First-principles data

PET-OMAD-S (machine-learned potential) predicts that rhombohedral lanthanum indium zirconium telluride (La3In3ZrTe8) (space group R-3m) has a G_VRH of 13.05 GPa, an E_VRH of 33.10 GPa, a single-crystal elastic constant C11 of 40.29 GPa, a single-crystal elastic constant C12 of 12.72 GPa, a single-crystal elastic constant C13 of 18.57 GPa and a single-crystal elastic constant C33 of 33.58 GPa.

SevenNet-0 (machine-learned potential) predicts that TiTaNiGa5 (space group P4/mmm) has a single-crystal elastic constant C11 of 147.7 GPa, a single-crystal elastic constant C12 of 160.1 GPa, a single-crystal elastic constant C13 of 87.74 GPa, a single-crystal elastic constant C33 of 150.6 GPa and a single-crystal elastic constant C44 of -6.16 GPa.

DFT-HSE06 gives rhombohedral indium bismuth selenide (InBiSe2) (space group R3m) ([1-100] axis strained by +1.5%, remaining dimensions unchanged) a calculated band gap of 0.66 eV.

DFT-r2SCAN gives monoclinic In3GaPAs3 (space group Cm) (biaxially strained by +2% in the (001) plane) a longest P bond length in the first coordination shell of 2.610 Å and a strain component in the direction normal to (001) of -1.668 %.

SevenNet-0 (machine-learned potential) predicts that orthorhombic Cd7HgSeTe7 (space group Pmm2) has a bulk modulus K of 35 GPa.

PET-OMAD-S (machine-learned potential) gives rhombohedral Sn6GeSi3 (space group R3m) a single-crystal elastic constant C44 of 14.09 GPa, a polycrystalline Poisson's ratio ν (Hill average) of 0.333, a hardness (Vickers, empirical estimate) of 2.877 GPa, an aggregate compressional wave velocity V_P of 3.883 km s⁻¹, a transverse wave speed c_T in a polycrystalline solid of 1.944 km s⁻¹ and a θ_D from the mean sound velocity of 212.2 K.

DD-r²SCANH predicts that tetragonal GaAl4P4As (space group I-4) has a calculated direct gap E_g,dir of 2.910 eV.

DFT-PBEsol gives TiPtNiMg (space group F-43m) a density of states N(E) averaged over approximately E_F ± 0.2 eV of 0.778 states/eV per atom and an average Fermi velocity of 3.698 10⁵ m/s.

DFT (LDA) gives L10 CoPt (space group P4/mmm) (shear strain of +2.25% between the [100] and [001] directions) a density of states N(E) averaged over approximately E_F ± 0.2 eV of 1.189 states/eV per atom, an average Fermi velocity of 3.776 10⁵ m/s, a spin polarization around the Fermi energy of -50.49 %, a maximum atom-resolved spin moment of 1.666 Bohr magnetons, a strain energy per atom of 3.214 meV atom⁻¹ and a tangential stress of 3.579 GPa. Experimentally, CoPt (P4/mmm) has an ordered moment of 1.7 μB (for Co, on a powder).

rev-vdW-DF2+SOC predicts that hexagonal LaHI2 (space group P6_3/mmc) has a conduction-band effective mass of 1.34 m₀.

DFT-r2SCAN predicts that MnPdPtO6 (space group P-31m) (remark: not the ground state) has a calculated band gap of 1.11 eV.

DFT-PBEsol predicts that Re2IrNi3Ga2 (space group P-4m2) has an atomic volume of 12.7 Å^3/atom.

DFT-HSE06 predicts that orthorhombic InGa5Al2P2As6 (space group Fmm2) (under biaxial strain of -4.5% in the (001) plane, other dimensions fixed) has a calculated band gap of 1.58 eV.

PBEsol+DMFT predicts that hexagonal Pt7Pd2 intermetallic (space group P-62m) has a maximum PM-phase persistent d-shell moment of 0.091 Bohr magnetons, a maximum instantaneous local moment of a d shell of 0.795 Bohr magnetons and a quasiparticle mass enhancement of 1.033.

DFT-PBEsol predicts that hexagonal FeCo3Ni3 intermetallic (space group P6_3/m) (biaxially strained by -1.2% in the (0001) plane) has a density of states N(E) averaged over approximately E_F ± 0.4 eV of 0.808 states/eV per atom, a spin polarization around the Fermi energy of -47.26 %, a maximum atom-resolved spin moment of 2.581 Bohr magnetons, a strain energy per atom of 5.026 meV atom⁻¹ and a direction-averaged in-plane stress σ_ip (positive for tension) of -6.363 GPa.

vdW-DF-cx predicts that monoclinic C2H3CuClN (space group P2_1/m) (using the C2H3AuClN cell parameters) has a calculated direct gap E_g,dir of 3.110 eV.

DFT-HSE06 predicts that tetragonal magnesium bismuth oxide (MgBi2O6) (space group P4_2/mnm) (biaxially strained by -1% in the (001) plane) has a calculated direct gap E_g,dir of 1.078 eV and a median energy of optical excitations of 7.290 eV. Measurements on MgBi2O6 (P42/mnm) find a band gap of 1.8 eV (approximate, n-type conducting).

HISS gives tetragonal Hf5MoNi4 intermetallic (space group P4/mmm) (using the Hf5MoRu4 cell parameters) a calculated band gap of 0.00 eV.

DFT-PBEsol predicts that BaMg2P2O8 (space group P-3) has a ΔE_f of -2.81 eV atom⁻¹.

BEEF-vdW predicts that tetragonal NbW7 intermetallic (space group P4/mmm) has an atomic volume of 16.4 Å^3/atom.

N12-SX gives wolframite-type NiMoO4 (space group P2/c) (spins parallel) a calculated band gap of 2.23 eV. In the lab, NiMoO4 (P2/c) shows a band gap of 1.7 eV (polycrystal, 295 K, optical reflectance edge).

r²SCAN+rVV10 gives monoclinic C12H16CdN2S8 (space group C2/m) a calculated band gap of 1.58 eV.

DFT-r2SCAN predicts that tetragonal zinc nitride (Zn2N) (space group P4_2/mnm) (using the Co2N cell parameters) has an average nearest-neighbor distance ⟨d_NN⟩ of 1.817 Å and a mean bond length between the Zn site and its 3 nearest neighbours of 1.878 Å.

DFT (LDA) predicts that Mg3CdHf4Co6 (space group Pm) has a density of states N(E) averaged over approximately E_F ± 0.4 eV of 0.806 states/eV per atom.

rSCAN predicts that WP2 (space group Cmc21) (+4.5% shear strain between [001] and [100]) has a density of states N(E) averaged over approximately E_F ± 0.2 eV of 0.167 states/eV per atom.

MACE-MPA-0 (machine-learned potential) gives Ni7Cd (space group Fm-3m) (on the lattice of Ni7Zn) an aggregate compressional wave velocity V_P of 6.174 km s⁻¹, a transverse wave speed c_T in a polycrystalline solid of 3.102 km s⁻¹ and a θ_D from the mean sound velocity of 463.7 K.

PET-OMat-S (machine-learned potential) predicts that tetragonal platinum gallium germanide (Pt6GaGe) (space group I-42m) (biaxially strained by +0.8% in the (001) plane) has a strain energy per atom of 1.091 meV atom⁻¹ and a direction-averaged in-plane stress σ_ip (positive for tension) of 1.398 GPa.

PET-MAD-S 1.6 (machine-learned potential) predicts that tetragonal YAu2GaAl intermetallic (space group P4/nmm) (biaxially strained by -0.8% in the (001) plane) has a strain energy per atom of 0.848 meV atom⁻¹ and a direction-averaged in-plane stress σ_ip (positive for tension) of -0.871 GPa.

DFT-PBEsol predicts that tetragonal Ag4Mg5Tl intermetallic (space group P4/mmm) (biaxially strained by +4.5% in the (001) plane) (remark: doubtful) has a strain energy per atom of 15.06 meV atom⁻¹.

DFT-r2SCAN gives 3R-CaGe2 a calculated band gap of 0.00 eV.

DFT-r2SCAN gives cubic scandium aluminum bromide (ScAlBr6) (space group Fm-3m) an atomic volume of 33.9 Å^3/atom.

SevenNet-l3i5 (machine-learned potential) gives orthorhombic Al5GaP5As (space group Pmm2) an atomic volume of 21.2 Å^3/atom.